Calculated properties

According to r2SCAN+U, Mg2NbMoO6 (space group R3, #146) has a volume of 11.1 Å³ per atom. According to r2SCAN meta-GGA, GaNbS2 (space group P-6m2, #187) has a volume of 18.5 Å³ per atom. At the r2SCAN meta-GGA level, Zr4NiPd (space group Cmmm, #65) shows a volume of 19.3 Å³ per atom. According to r2SCAN meta-GGA, HoFe4Al8 (space group I4/mmm, #139) has a volume of 14.5 Å³ per atom. At the r2SCAN+rVV10 level, Ag2HgCl4 (space group I-42m) shows a volume of 26.3 Å³ per atom. According to r2SCAN meta-GGA, Au5SnSb2 (space group P2_1/m, #11) has a volume of 22.4 Å³ per atom. According to r2SCAN+U, Sr2PuHfO6 (space group C2/m) has a volume of 14.8 Å³ per atom. At the r2SCAN+rVV10 level, Tl4NpSe4 (space group C2/m, #12) shows a volume of 30.2 Å³ per atom. According to r2SCAN meta-GGA, Ta6MnIn (space group Pm-3, #200) has a volume of 17.8 Å³ per atom. According to r2SCAN meta-GGA, BaSrAgAu (space group Amm2) has a volume of 32.7 Å³ per atom. At the r2SCAN+rVV10 level, Ba7AuSb2O2 (space group I4/mmm, #139) shows a volume of 33.6 Å³ per atom. At the r2SCAN meta-GGA level, Hf3Zr2P2 (space group C2/m, #12) shows a volume of 19.2 Å³ per atom. At the r2SCAN meta-GGA level, CaCuSn2 (space group Cmcm) shows a volume of 24.0 Å³ per atom. At the r2SCAN meta-GGA level, Zr4RhPd (space group P4/mmm, #123) shows a volume of 19.7 Å³ per atom. According to r2SCAN+rVV10, C9H8N2S (space group P4_3, #78) has a volume of 9.9 Å³ per atom. At the r2SCAN meta-GGA level, Li2TiOsO6 (space group R3, #146) shows a volume of 9.8 Å³ per atom. According to r2SCAN meta-GGA, V6IrAu (space group Pm-3, #200) has a volume of 13.8 Å³ per atom. At the r2SCAN meta-GGA level, NbVCu (space group P21/m) shows a volume of 14.4 Å³ per atom. At the r2SCAN meta-GGA level, Cs3Rb2CeF9 (space group P-3m1) shows a volume of 25.4 Å³ per atom. At the r2SCAN+rVV10 level, Tl2Sr(TeO3)2 (space group C2/m, #12) shows a volume of 19.9 Å³ per atom. According to r2SCAN+rVV10, C6H8N10O11 (space group P-1, #2) has a volume of 9.7 Å³ per atom. In experiments on it, the volume is 10.20 Å³/atom (296 K, diffraction). According to r2SCAN+rVV10, BaNp2S4 (space group Cmcm, #63) has a volume of 27.1 Å³ per atom. At the r2SCAN+rVV10 level, CsTl2BiBr6 (space group R3, #146) shows a volume of 40.4 Å³ per atom. According to r2SCAN+U, NaFe(PO4)F (space group C2/c, #15) has a volume of 11.3 Å³ per atom. Experimentally, NaFe(PO4)F (Pbcn) has a volume of 12.87 Å³/atom (293 K, diffraction).